Formula  Symmetry  System  expt.  Method  Remark  Result
D019 MoIr<sub>3</sub>  -  ε<sub>biax</sub> = -1.5% in the (0001) plane  -  HSE06  doubtful: the average over energy may be far from the value at the Fermi level itself, and can even change the other way  mean density of states in a window of roughly ±0.2 eV centred on E<sub>F</sub> 0.480 states/eV per atom
orthorhombic Ni<sub>5</sub>Al<sub>7</sub>  #38  -  -  EAM (force field)  doubtful: it relaxed to a cell whose proportions differ from the given one's by over 8%  volume per atom 14.4 Å³ per atom
C8H8Br4  P21/c  at 1 GPa  -  rVV10  doubtful  electron effective mass 2.15 m0
hexagonal zirconium monogermanide (ZrGe)  #194  -  -  HSE06  -  mean density of states in a window of roughly ±0.2 eV centred on E<sub>F</sub> 0.261 states/eV per atom; mean carrier speed at the Fermi energy 6.064 10⁵ m/s
NaLiH2S2  Pm  -  -  PBEsol  -  E<sub>f</sub> -0.73 eV atom⁻¹
A15 Nb<sub>3</sub>Si  -  ε<sub>biax</sub> = -0.75% in the (001) plane  unstrained Nb3Si (Ti3P type, P42/n): density = 7.52 g/cm³ (from lattice parameters)  r2SCAN  -  crystal density 7.758 g/cc; nearest-neighbor distance averaged over all atoms 2.597 Å; minimum first-shell coordination distance d<sub>min</sub> of Nb 2.492 Å; distance from niobium to the furthest atom in its first coordination sphere 3.144 Å; strain perpendicular to the (001) plane 0.810 %
HfGeO4  I41/a  +2.4% biaxial strain in the (110) plane  -  r2SCAN+rVV10  -  computed energy band gap 4.67 eV
double perovskite strontium aluminum niobate  -  -  -  revTPSS  -  computed direct band gap 2.861 eV
Ba3SrMg2Si4O14  Cm  +3% uniaxial strain along [010]  -  HSE06  -  computed energy band gap 6.11 eV
rhombohedral perovskite LaCuO<sub>3</sub>  -  -  -  LAK  -  mean density of states in a window of roughly ±0.2 eV centred on E<sub>F</sub> 0.244 states/eV per atom
rhombohedral BaCoZnAl  #160  -  -  SevenNet-0 (machine-learned potential)  -  elastic constant C<sub>44</sub> 14.58 GPa; Voigt-Reuss-Hill Poisson ratio ν<sub>VRH</sub> 0.320; longitudinal wave velocity of the polycrystalline aggregate 3.806 km/s; v<sub>t</sub> (polycrystal) 1.960 km/s; θ<sub>D</sub> from the mean sound velocity 229.7 K
monoclinic NbZr<sub>2</sub>Te<sub>3</sub>SSe<sub>2</sub>  #8  -  -  r2SCAN+D3(BJ)  -  mean density of states in a window of roughly ±0.2 eV centred on E<sub>F</sub> 0.416 states/eV per atom; G<sub>VRH</sub> 20.57 GPa; Hill Young's modulus E<sub>H</sub> 50.49 GPa; Voigt-Reuss-Hill Poisson ratio ν<sub>VRH</sub> 0.227
cubic CrCu<sub>3</sub>  #221  -  -  BEEF-vdW  not the ground state  magnetic moment 1.09 μB/atom
rhombohedral Cu<sub>2</sub>In<sub>2</sub>SnSb  #160  -  -  HSE06  without LO-TO splitting  highest optical phonon frequency at Γ 156 cm⁻¹
Zr3SnSe6Te2  P1  at 3 GPa  -  LDA  -  mean density of states in a window of roughly ±0.4 eV centred on E<sub>F</sub> 0.285 states/eV per atom
rhombohedral V<sub>3</sub>Cr<sub>4</sub>  #148  [0001] axis strained uniaxially by +1%  -  AM05  -  mean density of states in a window of roughly ±0.4 eV centred on E<sub>F</sub> 0.879 states/eV per atom
Mg2AlSi2  Immm  -  -  r2SCAN  -  mean density of states in a window of roughly ±0.2 eV centred on E<sub>F</sub> 0.311 states/eV per atom; G<sub>VRH</sub> 30.79 GPa; Hill Young's modulus E<sub>H</sub> 81.01 GPa; Voigt-Reuss-Hill Poisson ratio ν<sub>VRH</sub> 0.315; longitudinal wave velocity of the polycrystalline aggregate 6.845 km/s; v<sub>t</sub> (polycrystal) 3.554 km/s
rhombohedral CsHgN<sub>3</sub>O<sub>6</sub>  #146  -  -  BEEF-vdW  -  volume per atom 17.4 Å³ per atom
triclinic MgLiCuSiSTe<sub>3</sub>  #1  -  -  r2SCANh  -  computed direct band gap 2.132 eV; 50th-percentile optical transition energy 5.731 eV
tetragonal phosphorus(V) iodide (PI<sub>5</sub>)  #129  at 2 gigapascals  -  rev-vdW-DF2  -  volume per atom 35.4 Å³ per atom
monoclinic Pt<sub>2</sub>Ti<sub>2</sub>MoWS<sub>12</sub>  #5  at the lattice parameters of Pt<sub>2</sub>Sn<sub>2</sub>MoWS<sub>12</sub>  -  rev-vdW-DF2  -  magnetic moment 0.16 μB/atom
triclinic C<sub>26</sub>H<sub>18</sub>Se<sub>2</sub>  #2  at 2 gigapascals  -  HSE06+D3(BJ)  doubtful: the cell isn't fully relaxed  computed energy band gap 2.51 eV
YPd5Al2  I4/mmm  -  -  LDA  -  mean density of states in a window of roughly ±0.2 eV centred on E<sub>F</sub> 0.271 states/eV per atom
orthorhombic RuNb<sub>2</sub>Cr<sub>2</sub>N<sub>5</sub>  #44  -  -  TASK  -  computed energy band gap 0.00 eV
β-TeO2  Pbca  at 6 GPa  TeO2 (Pbca) at ambient pressure: optical gap = 3.7 eV (optical absorption)  HSE06+D3  -  computed energy band gap 3.25 eV
tetragonal LaMo<sub>2</sub>Si<sub>2</sub>C  #123  -  -  PBEsol  -  mean density of states in a window of roughly ±0.2 eV centred on E<sub>F</sub> 0.487 states/eV per atom
rhombohedral VRe<sub>3</sub>Te<sub>8</sub>  #166  -  -  PBEsol+DMFT  -  largest long-lived d-shell local moment in the paramagnetic state 0.673 μB; instantaneous d-shell moment (maximum over sites) 2.045 μB; mass enhancement factor 1.158
orthorhombic In<sub>8</sub>Ga<sub>2</sub>AsPSb<sub>8</sub>  #21  -  -  MACE-MPA-0 (machine-learned potential)  -  E<sub>f</sub> -0.14 eV atom⁻¹
monoclinic scandium digermanate (Sc<sub>2</sub>Ge<sub>2</sub>O<sub>7</sub>)  #15  -  -  PBEsol  -  computed energy band gap 4.35 eV
pyrite-type MgSe<sub>2</sub>  #205  -  -  r2SCAN  doubtful: it includes the strain energy of another functional's geometry  E<sub>f</sub> -0.99 eV atom⁻¹
monoclinic HfZr<sub>2</sub>PdNi<sub>3</sub>P<sub>4</sub>  #6  -  -  PBEsol  -  E<sub>f</sub> -1.06 eV atom⁻¹
nitronium nitrate (nitrogen(V) oxide)  -  at 0.5 gigapascals  -  r2SCAN+D3(BJ)  doubtful  directionally averaged hole effective mass (harmonic mean) 3.095 m0